{"formula": "wurtzite InP", "sg": "P63mc", "xc": "SevenNet-l3i5 (machine-learned potential)", "V/N [Å3/atom]": 26, "experiment": "InP (F-43m): volume = 25.41 Å³/atom (diffraction)"}
{"formula": "Ti6AlSiC4", "sg": "P-6m2", "case": "+3% biaxial strain in the (0001) plane", "xc": "DFT (PBEsol)", "V/N [Å3/atom]": 13}
{"formula": "Co3RuSi8", "sg": "Cmmm", "case": "10 GPa", "xc": "DFT (PBEsol)", "V/N [Å3/atom]": 13}
{"formula": "SiC7", "sg": "P-43m", "case": "+2.4% biaxial strain in the (001) plane", "xc": "DFT (r2SCAN)", "V/N [Å3/atom]": 7}
{"formula": "Cd4HgSe2Te3", "sg": "Imm2", "case": "(100)-plane biaxial strain: +1%", "xc": "DFT (r2SCAN)", "V/N [Å3/atom]": 33}
{"formula": "Co6Fe", "sg": "R-3m", "xc": "DFT (PBEsol)", "V/N [Å3/atom]": 11}
{"formula": "hcp Mg", "xc": "DFT (PBE)", "V/N [Å3/atom]": 23, "experiment": "volume = 23.79 Å³/atom (diffraction)"}
{"formula": "BiLaO6Ru2", "sg": "R32", "case": "7.5 GPa", "xc": "DFT (PBEsol)", "V/N [Å3/atom]": 12}
{"formula": "AlCdInO4", "sg": "Imma", "case": "(001)-plane biaxial strain: +4.5%", "xc": "MACE-MPA-0 (machine-learned potential)", "V/N [Å3/atom]": 13}
{"formula": "InPtAgGa", "sg": "F-43m", "xc": "DFT (PBEsol)", "V/N [Å3/atom]": 17}
{"formula": "CrNiSb", "sg": "P-62m", "case": "(0001)-plane biaxial strain: +0.5%", "xc": "PET-OMat-S (machine-learned potential)", "V/N [Å3/atom]": 16}
{"formula": "GaInO6Zn3", "sg": "R3m", "case": "15 GPa", "xc": "SevenNet-l3i5 (machine-learned potential)", "V/N [Å3/atom]": 11}
{"formula": "BIn5N4P2", "sg": "P3m1", "case": "(0001)-plane biaxial strain: +2%", "xc": "DFT (PBEsol)", "V/N [Å3/atom]": 17}
{"formula": "HgInO", "sg": "Cmme", "xc": "PBE+D3", "V/N [Å3/atom]": 22}
{"formula": "BaO6SrTi2", "sg": "Imm2", "case": "(001)-plane biaxial strain: -0.75%", "xc": "DFT (PBEsol)", "V/N [Å3/atom]": 12}
{"formula": "AgGaSTe", "sg": "R3m", "xc": "SevenNet-l3i5 (machine-learned potential)", "V/N [Å3/atom]": 22}